At the AM05 level, Ti3Co3GeSi2 in P-6 shows a DOS within ~0.2 eV of E_F of 0.783 states/eV per atom.

At the r2SCAN level, the yttrium aluminum oxide Y3AlO6 in R3 shows a calculated VBM–CBM gap of 5.30 eV.

According to PBEsol, HgMg5Se2Te4 in P3m1 has a V/N of 31.3 A^3/atom.

At the r2SCAN level, magnesium monoxide (MgO) shows a temperature of fusion (T_fus) of 3165 K, a Hill-averaged Poisson ratio of 0.184, an aggregate compressional wave velocity V_P of 9.944 km/s, a S-wave velocity of the polycrystalline material of 6.186 km/s and a Debye temperature derived from elastic moduli of 967.8 K. When it is measured, the melting point is 3071 K, the Poisson's ratio is 0.18 (298 K), the longitudinal speed of sound is 9.68 km/s (periclase), the transverse speed of sound is 5.997 km/s (periclase, polycrystal, 298 K, ultrasonic interferometry) and the Debye temperature is 941 K (periclase, single crystal, 298 K, from elastic constants).

At the PBEsol level, the lead chromium rhenium oxide Pb2CrReO6 in Fm-3m (remark: doubtful) shows a V/N of 12.0 A^3/atom.

At the PBE+D3(BJ) level, TaSn2S3Se3 in P3m1 (under an applied pressure of 1 GPa) shows a V/N of 21.9 A^3/atom.

According to optB88-vdW, alpha-ZrSi in Pnma has a calculated VBM–CBM gap of 0.00 eV. Experimentally, it has a band gap of 0 eV (B27, metallic, no gap).

At the PBE level, TiTa2Nb2Ru5 in P4/mmm (+3% biaxial strain in the (001) plane) shows a DOS within ~0.2 eV of E_F of 1.274 states/eV per atom and an average in-plane stress (tensile positive) of 5.285 GPa.

According to PBE, Cd2Zn2PbGeO8 in Pmm2 has a unit-cell edge length a of 3.283 Å, a b of 6.265 Å, a length of lattice vector c of 8.932 Å, a density ρ of 6.901 g/cc, an average nearest-neighbor distance ⟨d_NN⟩ of 2.030 Å and a shortest Pb–neighbor distance in the first coordination shell of 2.084 Å.

At the SevenNet-l3i5 (machine-learned potential) level, the titanium indium nitride Ti3InN in Pm-3m shows a formation enthalpy of -0.91 eV per atom.

According to SCAN, ordered Sn0.5Ge0.5S0.5Te0.5 in R3m has a calculated minimum direct band gap of 0.464 eV.

At the PET-MAD-S 1.6 (machine-learned potential) level, the silver mercury hydride AgHgH3 in Pm-3m shows a V/N of 11.6 A^3/atom.

At the revPBE level, PdCd2Zn intermetallic in Pmm2 shows a V/N of 18.3 A^3/atom.

According to PBE, InGaTe2 in I222 (+1% biaxial strain in the (010) plane) has a V/N of 31.3 A^3/atom.

At the GFN1-xTB (tight binding) level, InGaP2 in P3m1 (+3% shear strain between [11-20] and [1-100]) (remark: without LO-TO splitting) shows a maximum zone-center phonon frequency (no LO-TO splitting) of 342 1/cm. As measured, unstrained InGaP2 (alloy, F-43m) has a highest zone-centre phonon of 372 cm⁻¹ (infrared transmission).

According to PBE, cubic barium zirconium oxide in Pm-3m (+3% equibiaxial strain in (001)) has a strain-induced change in total energy of 24.55 meV per atom and an average in-plane stress (tensile positive) of 8.315 GPa.

According to HSEsol, Ca3Zn6As3BiP2 in P31m (+1.6% [11-20] uniaxial strain, lateral dimensions fixed) has a calculated VBM–CBM gap of 0.90 eV.

At the PBE+D3(BJ) level, ordered Ge0.5Si0.5O2 in C2 (+1.5% equibiaxial strain in (001)) (remark: doubtful) shows a hole eff. mass (directional harmonic avg.) of 3.362 mₑ.

According to GFN1-xTB (tight binding), GeC in P3m1 (-3% biaxial strain in the (0001) plane) has a strain-induced change in total energy of 28.53 meV per atom and an average in-plane stress (tensile positive) of -12.89 GPa.

At the PBEsol level, hexagonal InFeO3 (remark: doubtful: it includes the strain energy of another functional's geometry) shows a formation enthalpy of -1.37 eV per atom.

According to PBEsol, Hf2MoCN2 in P-3m1 has a DOS within ~0.2 eV of E_F of 0.379 states/eV per atom.

At the PBEsol0 level, sphalerite-type cadmium(II) selenide (+0.75% equibiaxial strain in (111)) shows a calculated minimum direct band gap of 1.733 eV. In the lab, unstrained CdSe (zincblende, F-43m) shows a band gap of 1.7 eV (300 K).

According to GFN1-xTB (tight binding), carborundum (SiC) in P-6m2 (+3.6% equibiaxial strain in (0001)) has an electron effective mass m* of 0.36 mₑ. Experiment gives unstrained SiC (α, P63mc) an electron mass of 0.6 m_e (averaged effective mass).

At the PBEsol level, ordered InP0.25As0.5Sb0.25 in Pmm2 shows a bulk modulus B of 54 GPa.